{"compound": "Al2S2Se", "space_group": "Imm2, no. 44", "method": "HSE06", "calculated minimum vertical band gap [eV]": 2.183, "m_h* (harmonic average over directions) [m_0]": 0.800}
{"compound": "Mg2O3Zn", "space_group": "C2/m, no. 12", "method": "HSE06", "calculated minimum vertical band gap [eV]": 5.327}
{"compound": "Mg2OS", "space_group": "Pmmn, no. 59", "system": "pressure: 6 GPa", "method": "mBJ", "calculated minimum vertical band gap [eV]": 4.727}
{"compound": "B2C2Mg", "space_group": "Pnnm, no. 58", "method": "HSE06", "calculated minimum vertical band gap [eV]": 2.624}
{"compound": "CoAsO4", "space_group": "C2/m", "method": "LDA", "calculated minimum vertical band gap [eV]": 1.042}
{"compound": "cubic BaO3Sn", "method": "HSE06", "calculated minimum vertical band gap [eV]": 2.950, "experiment": "smallest direct gap = 3.57 eV (cubic perovskite, single crystal, 300 K, STEM-EELS)"}
{"compound": "kesterite Cu2ZnGeS4", "space_group": "I-4", "method": "DD-r2SCANH", "calculated minimum vertical band gap [eV]": 1.868, "experiment": "band gap = 1.85 eV (kesterite, direct)"}
{"compound": "Al3GaP2Sb2", "space_group": "R3m, no. 160", "system": "shear strain of +3.6% between the [11-20] and [1-100] directions", "method": "r2SCAN", "remark": "doubtful: the gap is so narrow that the bands may be crossed or inverted", "calculated minimum vertical band gap [eV]": 0.059}
{"compound": "CdSe3TeZn3", "space_group": "R3m, no. 160", "method": "DSH", "calculated minimum vertical band gap [eV]": 1.991}
{"compound": "CaMoO4", "space_group": "Cmcm, no. 63", "method": "DD-PBE0", "calculated minimum vertical band gap [eV]": 6.276, "experiment": "CaMoO4 (tetragonal scheelite, I41/a): band gap = 4.5 eV (single crystal, optical absorption)"}
{"compound": "CaGa2S2Se2", "space_group": "Cccm, no. 66", "method": "HSE12", "calculated minimum vertical band gap [eV]": 3.655, "m_h* (harmonic average over directions) [m_0]": 0.646, "Hill shear modulus [GPa]": 21.91, "VRH Young's modulus [GPa]": 55.34, "Voigt-Reuss-Hill Poisson ratio ν_VRH": 0.263, "polycrystalline longitudinal elastic wave velocity v_l [km/s]": 4.129}
{"compound": "BiI2O2Y", "space_group": "P4mm, no. 99", "system": "+2% equibiaxial strain in (001)", "method": "r2SCAN+D3(BJ)", "calculated minimum vertical band gap [eV]": 2.481}
{"compound": "CdI2-type HfS2", "system": "+1.5% equibiaxial strain in (0001)", "method": "PBE0", "calculated minimum vertical band gap [eV]": 3.473}
{"compound": "CsK2Cu3As2", "space_group": "R-3m", "system": "at 4 GPa", "method": "EV93", "calculated minimum vertical band gap [eV]": 0.883}
{"compound": "Al2As2In3P3", "space_group": "Imm2, no. 44", "system": "-1% equibiaxial strain in (001)", "method": "HSE06", "calculated minimum vertical band gap [eV]": 1.607, "strain energy per atom [meV per atom]": 1.638, "average in-plane stress (σ_xx + σ_yy)/2 (tensile > 0) [GPa]": -1.082}
{"compound": "CsKH2I4", "space_group": "I422", "system": "at 1 GPa", "method": "PBEsol", "calculated minimum vertical band gap [eV]": 3.823}
{"compound": "monoclinic Ga2O3", "system": "+2% equibiaxial strain in (001)", "method": "PBEsol", "calculated minimum vertical band gap [eV]": 1.934, "experiment": "unstrained Ga2O3 (β, C2/m): smallest direct gap = 4.9 eV (ARPES)"}
{"compound": "Al2GaN4Sc", "space_group": "R3m, no. 160", "system": "(0001)-plane biaxial strain: +2.25%, cell clamped out of plane", "method": "LDA", "calculated minimum vertical band gap [eV]": 2.664}
{"compound": "HgSbO2F", "space_group": "P21/m", "method": "HSE06", "calculated minimum vertical band gap [eV]": 2.065}
{"compound": "Ba4SSe3", "space_group": "Cmmm, no. 65", "system": "+1.2% equibiaxial strain in (100)", "method": "r2SCAN+SOC", "calculated minimum vertical band gap [eV]": 2.310}
{"compound": "ScInAl2N4", "space_group": "P-4m2", "system": "+1.6% biaxial strain in the (001) plane", "method": "HSE06", "calculated minimum vertical band gap [eV]": 3.252, "strain energy per atom [meV per atom]": 3.716, "average in-plane stress (σ_xx + σ_yy)/2 (tensile > 0) [GPa]": 2.956}
{"compound": "K2Te2Zn", "space_group": "Ibam, no. 72", "method": "optB86b-vdW", "calculated minimum vertical band gap [eV]": 2.055, "experiment": "band gap = 3.0 eV (powder, optical)"}
{"compound": "FSeZn", "space_group": "C2, no. 5", "system": "+0.8% equibiaxial strain in (001)", "method": "r2SCAN+D3(BJ)-ATM", "calculated minimum vertical band gap [eV]": 1.915}
{"compound": "Ge3S5Se", "space_group": "R3, no. 146", "method": "HSE06+D3(BJ)", "calculated minimum vertical band gap [eV]": 1.487, "m_h* (harmonic average over directions) [m_0]": 0.451}